## Fe3Ni2 in P4/mmm, +2% biaxial strain in the (001) plane
EAM (force field) results
remark: doubtful: it relaxed to a cell whose proportions differ from the given one's by over 8%
volume: 10.7 Å³ per atom

## Sr6CN2Te in P4/mmm, at 1.5 GPa
PBEsol results
lattice constant a: 4.959 Å
lattice constant c: 9.997 Å
density: 4.683 g/cm³
mean distance to the nearest neighbour: 2.678 Å
shortest distance from Sr to its first shell of neighbours: 2.480 Å
longest distance from Sr to its first shell of neighbours: 2.519 Å

## hexagonal nickel(II) sulfide
PBEsol results
energy of formation: -0.39 eV per atom
experiment: formation enthalpy -92.8 kJ/mol (NiAs type, 298 K)

## LaCuS2 in P21/c, +2% uniaxial strain along [010]
HSE06 results
computed smallest direct gap: 2.123 eV

## InBNSb in P3m1
MACE-MPA-0 (machine-learned potential) results
energy of formation: 0.12 eV per atom

## YNi2Ge2 in I4/mmm
PBE results
energy of formation: -0.70 eV per atom

## L12 yttrium trialuminide
PBEsol results
volume: 18.8 Å³ per atom

## alpha-quartz silica
RPBE results
volume: 14.0 Å³ per atom
experiment: volume 12.62 Å³/atom (diffraction)

## Zr3CN2 in C2/m, +5.4% shear strain between [001] and [010]
MACE-MPA-0 (machine-learned potential) results
energy relative to the unstrained cell: 17.97 meV/atom
shear stress: 8.422 GPa

## AgCuZn2 in P4/mmm, +3% uniaxial strain along [110]
MACE-MPA-0 (machine-learned potential) results
volume: 14.6 Å³ per atom

## InB2N3 in Amm2
rev-vdW-DF2 results
density: 4.578 g/cm³
mean distance to the nearest neighbour: 1.535 Å
lattice constant a: 6.098 Å
lattice constant b: 2.735 Å
lattice constant c: 15.52 Å
mean distance from the In site to its 3 nearest neighbours: 2.023 Å

## WSiC2 in P3m1, P3m1 order with 12% unlike pairs
PET-OMat-S (machine-learned potential) results
volume: 11.7 Å³ per atom

## CaAgAs in P63/mmc, on the lattice of SrAgAs
r2SCAN results
density of states within about 0.2 eV of the Fermi level: 0.008 states/eV per atom

## Pb3S2Se in I4/mmm, +1% uniaxial strain along [001]
PET-OMAD-S (machine-learned potential) results
energy relative to the unstrained cell: 1.026 meV/atom
uniaxial stress, positive in tension: 1.208 GPa

## Li2AuIn in F-43m, at 5 GPa
PET-OMAD-S (machine-learned potential) results
volume: 15.5 Å³ per atom
experiment: Li2AuIn (F-43m) at ambient pressure: volume 16.90 Å³/atom (diffraction)

## ordered Sn0.75Ge0.25O2 in Pmmm
SevenNet-0 (machine-learned potential) results
energy relative to the Immm order: 13.75 meV/atom